Formula, Space group, System, Functional, Remark, Result, experimental value
trirutile CoTa2O6, -, -, "HSE06, on the structure from r2SCAN+U, of the electrons alone, at long wavelengths", -, refractive index 2.191; birefringence 0.082, -
Cu3Au3Ta2Te8, No. 160, (11-20) surface, DFT (r2SCAN), -, surface energy 0.45 J/m², -
LaAc3Al4O12, No. 229, "temperature: 300, grain: 20", "Boltzmann equation in PET-MAD, on a structure that the potential relaxed and DFT didn't", -, share of the heat-carrying phonons' scattering that is by four-phonon collisions at 300 K by the Boltzmann equation in a learned potential 5.0 %; free path beyond which half of the heat is carried at 300 K by the Boltzmann equation in a learned potential 40.6 nm; lattice thermal conductivity along a at 300 K by the Boltzmann equation in a learned potential 12.87 W/(m K); lattice thermal conductivity along b at 300 K by the Boltzmann equation in a learned potential 12.87 W/(m K); lattice thermal conductivity along c at 300 K by the Boltzmann equation in a learned potential 12.87 W/(m K); mean lattice thermal conductivity in grains of 20 nm at 300 K by the Boltzmann equation in a learned potential 6.15 W/(m K), -
Cu2ZnGeS4, No. 82, temperature: 300, "Boltzmann equation in PET-MAD, on a structure that the potential relaxed and DFT didn't", -, "mean lattice thermal conductivity at 300 K by the Boltzmann equation in a learned potential 6.45 W/(m K); lattice thermal conductivity in its best direction at 300 K by the Boltzmann equation in a learned potential 6.46 W/(m K); lattice thermal conductivity in its worst direction at 300 K by the Boltzmann equation in a learned potential 6.44 W/(m K); ratio of the best direction's lattice thermal conductivity to the worst's at 300 K by the Boltzmann equation in a learned potential 1.00; mean lattice thermal conductivity with one isotope of each element at 300 K by the Boltzmann equation in a learned potential 6.50 W/(m K); mean width of the phonons, as a share of their frequency, at 300 K by the Boltzmann equation in a learned potential 3.46 %", -
Mn2GeO4, No. 227, -, hybrid DFT (HSE06), with a line 80% as strong at 261 cm⁻¹, frequency of the strongest infrared line in HSE06 634 cm⁻¹, -
Li2MgSe2, No. 160, -, r2SCAN+rVV10, -, density 3.03 g/cm³; cohesive energy 3.50 eV/atom, -
Ba4Pt9Au3, No. 166, (0001) surface, DFT (r2SCAN), -, surface energy 0.83 J/m², -
SiP, No. 12, -, DFT (r2SCAN), -, volume 20.6 Å³ per atom, "SiP (Cmc21): volume 20.64 Å³/atom (293 K, diffraction)"